Computed values

monoclinic C$_{3}$H$_{6}$N$_{2}$S (space group P2$_{1}$/c, no. 14), at 1 GPa by r2SCAN+D3(BJ) (remark: doubtful: the cells may differ in a second way, such as a distortion that only some of them made, so their differences needn't come from the stated change) => wavenumber of the lowest-lying optical phonon at the Brillouin zone centre (negative if imaginary) -54.26 1/cm
monoclinic SrNiCuAu (space group Pm, no. 6), -0.5% equibiaxial strain in (100) by HLE17 => electronic density of states near the Fermi level (within about 0.2 eV) 0.418 states/eV per atom
tetragonal Hf$_{3}$Cr$_{2}$C$_{2}$N$_{3}$ (space group I4mm, no. 107) by r2SCAN => electronic density of states near the Fermi level (within about 0.2 eV) 0.226 states/eV per atom, spin polarization around the Fermi energy 44.28 %, maximum local spin moment 3.048 μ_B
rhombohedral MgPb$_{4}$Se$_{5}$ (space group R-3m, no. 166) by PBEsol => heat of formation -0.66 eV/atom
rhombohedral Fe$_{6}$NO (space group R-3, no. 148) by PBEsol => net spin moment 1.45 μB per atom
IrNi3Ge2Si2 (space group Pm), +2.4% uniaxial strain along [001] by PET-OMat-S (machine-learned potential) => volume per atom 13.7 A^3/atom
rhombohedral aluminum (space group R-3m, no. 166), at 5 GPa by PBEsol => electronic density of states near the Fermi level (within about 0.2 eV) 0.392 states/eV per atom, Fermi-surface average of v$_{F}$ 12.96 10⁵ m/s, relative enthalpy ΔH vs. the body-centered cubic structure -86.86 meV/atom
trigonal ordered Ge$_{0.2}$Sn$_{0.8}$S$_{1.4}$Se$_{0.6}$ (space group P3m1, no. 156) by r2SCAN+rVV10 => volume per atom 23.3 A^3/atom
trigonal CNb$_{2}$ (space group P-3m1, no. 164) by LAK => electronic density of states near the Fermi level (within about 0.2 eV) 0.285 states/eV per atom, Fermi-surface average of v$_{F}$ 3.932 10⁵ m/s
hexagonal Mn$_{3}$Sn (space group P6$_{3}$/mmc, no. 194), at 6 GPa by rVV10 => net spin moment 1.23 μB per atom
monoclinic C$_{8}$H$_{18}$N$_{2}$Se$_{4}$ (space group C2/m, no. 12) by mBEEF (remark: doubtful: it includes the strain energy of another functional's geometry) => heat of formation -0.08 eV/atom
hexagonal Fe$_{2}$Co$_{7}$ (space group P-62m, no. 189) by optPBE-vdW => electronic density of states near the Fermi level (within about 0.2 eV) 1.023 states/eV per atom, spin polarization around the Fermi energy -44.93 %, maximum local spin moment 2.409 μ_B
C10H7F2N3O (space group P-1), at 2 GPa by r2SCAN+D3(BJ) => volume per atom 8.9 A^3/atom; vs lab value: C10H7F2N3O (P-1) at ambient pressure: volume = 10.66 Å³/atom (294 K, diffraction)
orthorhombic Y$_{3}$NbO$_{7}$ (space group Cmcm, no. 63) by evGW0@r2SCAN => calculated E$_{g}$ 4.93 eV
triclinic In$_{3}$Ga$_{3}$NP$_{4}$As (space group P1, no. 1), +0.75% equibiaxial strain in (010) by PBEsol => strain-induced change in total energy 1.092 meV/atom, mean biaxial stress (tension positive) 1.095 GPa
Pb4SSeTe2 (space group Pmm2) by HSE06 => ΔE relative to the Pmmm configuration -32.58 meV/atom